LuScAl2O6 in Fm-3m / PW91 / calculated lowest direct bandgap: 1.790 eV
cubic antiperovskite INa3O, -1.2% biaxial strain in the (001) plane / RPBE / calculated lowest direct bandgap: 1.964 eV
HfGeO4 (hafnium germanate) in I-4m2, No. 119 / r2SCAN / calculated lowest direct bandgap: 4.290 eV
InGa3Se4 in P3m1, on the lattice of InGa3S4 / PBE+D3(BJ) / calculated lowest direct bandgap: 1.291 eV
ordered Ge0.375Si0.625 in P3m1, No. 156, -1% biaxial strain in the (0001) plane / HSE06 / calculated lowest direct bandgap: 1.448 eV
HfS8TiZr2 in P-4m2, No. 115 / PBE0 / calculated lowest direct bandgap: 1.883 eV
otavite (CdCO3) in R-3c, +4.5% biaxial strain in the (0001) plane / RPBE / calculated lowest direct bandgap: 2.988 eV
Ga3AlP2As2 in Cm, -1.5% uniaxial strain along [001] / HSEsol / calculated lowest direct bandgap: 1.875 eV
YI3 (yttrium iodide) in P-31m, No. 162 / PBE+D3(BJ) / calculated lowest direct bandgap: 2.728 eV
AlN3Sc2 in I-4m2, No. 119 / WC / calculated lowest direct bandgap: 2.346 eV
cubic BaZrO3 in Pm-3m, +1% biaxial strain in the (111) plane / GW (G₀W₀@PBEsol) / calculated lowest direct bandgap: 4.795 eV; vs experiment: unstrained BaZrO3 (cubic perovskite, Pm-3m): smallest direct gap 4.89 eV (UV-visible transmittance)
ordered Sc0.5In0.5N in P3m1, No. 156, -1% biaxial strain in the (0001) plane / GW (G₀W₀@PBE) / calculated lowest direct bandgap: 2.152 eV